Crystal & Space group & expt. & Theory & Result \\
\hline
CaCuCrSe₃ (calcium copper chromium selenide) & P2₁/m & - & r2SCAN & K0 59 GPa \\
Tl₅I₆ (thallium iodide) & C2/m & - & r2SCAN+rVV10 & atomic volume 41.8 Å^3/atom \\
Rb₂PuSi₃O₉ & P6₃/m & - & r2SCAN+U & calculated minimum direct band gap 2.11 eV; calculated Eg (with SOC) 2.20 eV \\
BaS₂O₇ & P1̄ & - & r2SCAN shifted to the HSE06 gap & long-wavelength index of refraction 1.50; electronic dielectric constant 2.24; index of refraction at 589 nm 1.51; long-wavelength birefringence 0.014; birefringence (λ = 589 nm) 0.014; reciprocal dispersive power 73 \\
NiIr2S4 & Fd-3m & - & r2SCAN & mean Bader charge on nickel atoms 0.60 e; mean Bader charge on iridium atoms 0.62 e; mean Bader charge on sulfur atoms -0.46 e \\
Ca2MnPuO6 & R-3 & - & r2SCAN+U & in-plane (ab) electron effective mass 1.7 m_e; electron effective mass along c 1.6 m_e \\
Mn₁₂O₇F₁₇ & P1 & - & r2SCAN+U & ΔE_hull 41 meV per atom; calculated density 4.33 g/cm³ \\
intermetallic Ti₆IrZn₅ & Cmmm & - & r2SCAN & interband part of Im ε(ω) at a photon energy of 3 eV 12; interband part of Im ε(ω) at a photon energy of 5 eV 7.5 \\
Ca2BiF & P4/nmm & - & r2SCAN & first-order pressure coefficient of the electronic gap -37.7 meV/GPa; calculated dE_g/d ln V 1.79 eV; calculated slope of the minimum direct gap vs. ln(V/V0) 1.80 eV; bulk modulus B 47.5 GPa \\
YZrO₃ (yttrium zirconium oxide) & C2 & - & r2SCAN & Y 4d orbital occupancy per atom 1.3; DOS-weighted average of E − E_VBM over occupied Y 4d states -5.43 eV; Zr 4d orbital occupancy per atom 2.0; DOS-weighted average of E − E_VBM over occupied Zr 4d states -4.99 eV; O 2p orbital occupancy per atom 4.9; DOS-weighted average of E − E_VBM over occupied O 2p states -5.47 eV \\
intermetallic Ca₄LaMg₅ & P4/mmm & - & r2SCAN & density of electronic states at εF 0.80 per eV per atom \\
Cs₃Hg₂Cl₂F₅ & I4/mmm & - & r2SCAN+rVV10 & hole effective mass mh* in the (001) plane 1.8 m_e \\
intermetallic Ca₂In & P6₃/mmc & Ca2In (Pnma): volume 32.53 Å³/atom (diffraction) & r2SCAN & atomic volume 31.7 Å^3/atom \\
Sn₄Te₃S & R3̄m & - & r2SCAN+rVV10 & plasmonic quality factor −ε1/ε2 at 633 nm 0.10; solar absorptivity of the opaque material 34 %; visible light transmission (VLT) through a 10 nm film 9 %; spectral width of the hyperbolic regime 0.00 eV; average interband ε₂ between 800 and 2500 nm 37 \\
In2Sn3Bi2 & Pnnm & - & HSE06 & calculated energy gap 0.00 eV \\
intermetallic SrLa₂Rh₉ & R3̄m & - & r2SCAN & zz component of the Sr electric-field-gradient tensor in its principal axis system 6.73 ×10²¹ V/m²; quadrupole asymmetry parameter for strontium 0.00; Sr quadrupolar coupling constant CQ (absolute value) 49.7 MHz; highest nuclear quadrupole resonance frequency of strontium 8.28 MHz; zz component of the La electric-field-gradient tensor in its principal axis system 1.57 ×10²¹ V/m²; quadrupole asymmetry parameter for lanthanum 0.00 \\